Simulation summary

chromium germanide (Cr7Ge) (Pm-3), under biaxial strain of +1% in the (111) plane by mBEEF → DOS within ~0.2 eV of E_F 0.772 states/eV per atom
He (helium) (P6_3/mmc) by HSE06+D3 (remark: doubtful: two programs disagree under rVV10) → mean atomic volume 13.3 Å³ per atom
LiMgBN2 (I-4m2) by r²SCAN → mean atomic volume 12.6 Å³ per atom
strontium copper fluoride (SrCu6F8) (R-3) by PET-MAD-S 1.6 (machine-learned potential) (remark: without LO-TO splitting) → ω_max(Γ) 405 cm⁻¹
Ir-Co-Rh-Al compound IrCoRhAl4 (Amm2), under biaxial strain of +1% in the (001) plane by HSE → calculated band gap 0.00 eV
Ti3Mo13 (Amm2) by EAM (force field) → G_H 108.0 GPa, Young's modulus (Voigt–Reuss–Hill average) 279.7 GPa, ν_VRH 0.295, isotropic aggregate V_P 6.396 km s⁻¹, transverse acoustic velocity v_T in polycrystalline form 3.446 km s⁻¹, Debye temperature (elastic) 455.7 K
Pb2Sb2S3Po2 (P-3m1) by MS0 (remark: doubtful: it includes the strain energy of another functional's geometry) → ΔH_f -0.23 eV per atom
Ti-Cr-Mn compound Ti5CrMn6 (Immm) by MACE-MPA-0 (machine-learned potential) → G_H 69.91 GPa, Young's modulus (Voigt–Reuss–Hill average) 185.1 GPa, ν_VRH 0.324, isotropic aggregate V_P 6.353 km s⁻¹, transverse acoustic velocity v_T in polycrystalline form 3.243 km s⁻¹, Debye temperature (elastic) 460.9 K
barium vanadium chloride (BaVCl6) (R-3), spin-parallel state by LDA → mean atomic volume 21.9 Å³ per atom
Mg-Au-Ga compound MgAu2Ga (P6_3/mmc) by r²SCAN → calculated band gap 0.00 eV
ZrTa3Ga2 (Fmm2) by LDA → DOS within ~0.2 eV of E_F 0.504 states/eV per atom
antiperovskite Ba3SnO (Pm-3m), +1.5% biaxial strain in the (001) plane by BLYP → mean atomic volume 35.5 Å³ per atom [experiment: unstrained Ba3SnO (Pm-3m): volume 32.34 Å³/atom (diffraction)]